Calculated properties

We ran r2SCAN on AgPbOBr [No. 129] and found that its ion-clamped dielectric constant (r²SCAN) is 5.69.

When KAlMo2O8 (potassium aluminum molybdate) [No. 164] is calculated with r2SCAN, the density ρ is 3.42 g cm⁻³, the E_hull (compound itself excluded from the hull) is -15 meV atom⁻¹ and the E_coh is 5.64 eV/atom. Experimentally, it has a density of 3.42 g/cm³ (directly measured density).

When RbCu2RhBr6 [P-31m] is calculated with r2SCAN+rVV10, the volume is 30 A^3/atom.

We ran r2SCAN on ScAs2P3 [No. 11] and found that its magnetic moment per atom is 0.0 μ_B/atom.

When Ca3AsCl3 [No. 221] is calculated with derived from a calculation of masses (PBEsol's bands fitted to HSE06's, without spin-orbit coupling), the HSE06 limited electron DOS mass is 1.27 mₑ.

When Na2ZnAlH2 (sodium zinc aluminum hydride) [No. 160] is calculated with r2SCAN, the volume is 17 A^3/atom.

We ran r2SCAN+rVV10 on Zr2PCl2 [R-3m] and found that its difference between the maximum and minimum plasma frequencies is 1.96 eV.

When TbNiCuSi6 (terbium nickel copper silicide) [No. 63] is calculated with r2SCAN (remark: 4f moments left out), the magnetic moment per atom is 0.0 μ_B/atom.

We ran the Bethe-Salpeter equation (on r2SCAN's bands) on Ca3O(OH)4 [No. 166] and found that its lowest singlet exciton binding energy from the Bethe–Salpeter equation is 0.616 eV, its energy offset ΔE of the lowest optically bright exciton from the lowest singlet state is 0.000 meV, its energy difference ΔE between the first non-dark singlet state and the lowest singlet state is 0.000 meV, its total oscillator strength density of the lowest-lying bright exciton is 2.31 per nm³, its oscillator strength f of the lowest-energy bright exciton, maximized over light polarization is 3.5 per nm³ and its exciton singlet–triplet splitting is 84.1 meV.

We ran PBEsol on Na2PdCl4 (sodium tetrachloropalladate) [No. 83] and found that its volume is 24 A^3/atom. Experimentally, Na2PdCl4 (P4/ncc) has a volume of 24.56 Å³/atom (diffraction).

We ran HSE06 on Ag2PbSiS4 [No. 40] and found that its calculated band gap is 2.3 eV. Experiment gives Ag2PbSiS4 (orthorhombic) a band gap of 1.87 eV.

We ran PBEsol on LuCu [Pm-3m] and found that its λ⟨ω²⟩ is 45 meV² and its Allen–Dynes logarithmic average frequency is 10.9 meV.

We ran HSE06 on CaCd2As2 [P-3m1] and found that its magnetic moment per atom is 0.0 μ_B/atom.

We ran r2SCAN on ThOTe (thorium oxytelluride) [No. 129] and found that its density ρ is 8.52 g cm⁻³, its E_hull (compound itself excluded from the hull) is -92 meV atom⁻¹ and its E_coh is 6.58 eV/atom. Experiment gives it a density of 9.72 g/cm³ (PbFCl type, X-ray density, X-ray diffraction).

When CaRu2As2 [I4/mmm] is calculated with linear response in PBEsol, the electron-phonon interaction constant λ is 0.25.

We ran r2SCAN+rVV10 on AgTaO3 (silver tantalate) [No. 167] and found that its conduction-band effective mass is 0.49 mₑ.

When BaMgSe2 (barium magnesium selenide) [No. 36] is calculated with r2SCAN+rVV10, the volume is 29 A^3/atom.

We ran r2SCAN on intermetallic CoGa3 [No. 136] and found that its √⟨v_F²⟩ is 4.38 10⁵ m/s.

We ran r2SCAN on Pt2PbSb (platinum lead antimonide) [No. 187] and found that its formation energy per atom is -0.4 eV/atom.

When KGeAs [R3m] is calculated with r2SCAN, the Pekar factor 1/ε_∞ − 1/ε_0 for hot-carrier cooling is 0.0228.

We ran r2SCAN+D4 on SbOCl (antimony oxychloride) [No. 62] and found that its magnetic moment per atom is 0.0 μ_B/atom.

When Ba2NH [P63/mmc] is calculated with G0W0@r2SCAN (with r2SCAN's spin-orbit coupling added), the calculated E_g^dir (G0W0+SOC) is 2.65 eV and the calculated offset of the smallest direct gap above the band gap in G0W0 with SOC is 0.02 eV.

When ZnInO(BO3) [No. 12] is calculated with HSE06, the calculated band gap is 3.6 eV.

When SiSeS [Ima2] is calculated with HSE06, the magnetic moment per atom is 0.0 μ_B/atom.

When Lu4Nb3VO16 (lutetium niobium vanadium oxide) [No. 5] is calculated with r2SCAN+rVV10, the volume is 12 A^3/atom.

When In4AsTe4I [Pmm2] is calculated with PBE, the volume is 38 A^3/atom.

We ran r2SCAN+rVV10 on Cs2PbHgI6 (cesium lead mercury iodide) [No. 87] and found that its volume is 45 A^3/atom.

We ran r2SCAN on ScNbSn [P63/mmc] and found that its density ρ is 6.95 g cm⁻³, its E_hull (compound itself excluded from the hull) is 294 meV atom⁻¹, its E_coh is 4.79 eV/atom and its Fermi-level density of states is 0.22 per eV per atom.

We ran r2SCAN on Zr8MoTc [P4/m] and found that its magnetic moment per atom is 0.0 μ_B/atom.

We ran r2SCAN on Li2PtH2 (lithium platinum hydride) [No. 71] and found that its ω_max(Γ) without LO-TO splitting is 2118 1/cm, its minimum optical vibrational frequency is 286 1/cm and its hydrogen vibration frequency with the remaining atoms frozen is 1208 1/cm.

When Cs2Au [Cmcm] is calculated with r2SCAN, the smallest principal plasma frequency is 1.46 eV, the free-carrier plasma frequency along the direction where it is highest is 2.29 eV, the √⟨v_F²⟩ is 3.82 10⁵ m/s, the ρλ is 50.6 10⁻¹⁶ Ω m², the (ρλ)_min (best transport axis) is 39.8 10⁻¹⁶ Ω m² and the ρλ along the worst axis is 84.0 10⁻¹⁶ Ω m².

When ScRh3H4 [P-43m] is calculated with r2SCAN, the magnetic moment per atom is 0.0 μ_B/atom.